Simulation summary

Mg3SSeTe in P3m1, (11-20) surface, 6.4 Å film | PBEsol | surface energy σ 0.5 J/m²
BeCo2Ti in No. 225, W_Ti, 12.5% W-doped | r2SCAN (remark: doubtful) | electronic DOS in a window of about ±0.4 eV centered on the Fermi energy 0.335 states/eV per atom
CN2Nb6 in No. 164 | PBEsol | electronic DOS in a window of about ±0.4 eV centered on the Fermi energy 0.421 states/eV per atom
rock-salt cadmium sulfide in No. 225, Mn_Cd, 1 out of 16 | PBEsol | ΔE_sub 0.2 eV
HgSr in No. 221 | PBEsol | electronic DOS in a window of about ±0.4 eV centered on the Fermi energy 0.677 states/eV per atom
Al6LaY in No. 187, (11-20) slab, slab thickness = 9.6 Å | r2SCAN | workfunction 3.6 eV
Al3Ga2InN6 in No. 156, Pb_Al (site 1 of 3), 1 out of 9 | PW91 (remark: doubtful: it includes the strain energy of another functional's geometry) | ΔE_sub 5.8 eV
HfNTi in No. 31, (100) slab, slab thickness = 6.2 Å | PBE | workfunction 3.2 eV
AlN2Sc in No. 166, (11-20) slab, slab thickness = 6.1 Å | BLYP (remark: doubtful: it includes the strain energy of another functional's geometry) | surface energy σ 2.2 J/m²
CrCuFeNi in No. 99 | PBEsol | lattice parameter a 2.423 Å | c lattice constant 7.436 Å | D_calc 8.754 g/cm3 | mean nearest-neighbor separation 2.423 Å | smallest interatomic separation 2.423 Å
Fe3Rh3Si2Ge in P-6 | PBEsol | V/N 13 Å³ per atom
GeO4Si in No. 109, (110) slab, slab thickness = 6.5 Å | LDA (remark: doubtful: it includes the strain energy of another functional's geometry) | surface energy σ 1.5 J/m²
PtSn4 in No. 68, (001) slab, slab thickness = 6.4 Å | r2SCAN (remark: doubtful) | workfunction 4.3 eV [measured: PtSn4 (orthorhombic PtSn4, Ccce): work function = 4.7 eV (film, (010) face, photoemission secondary electron cut-off)]
GeS2Se2Sn in No. 6, free-standing 2D crystal, 4 monolayers | PET-MAD-S 1.6+D3(BJ) (machine-learned potential) | energy of cleavage 0.4 J/m²
CoCuSi2 in Pmc21, (010) surface, 5.6 Å film | PBEsol | surface energy σ 1.9 J/m²
WRe2S6, sheet | LDA | electronic DOS in a window of about ±0.4 eV centered on the Fermi energy 0.588 states/eV per atom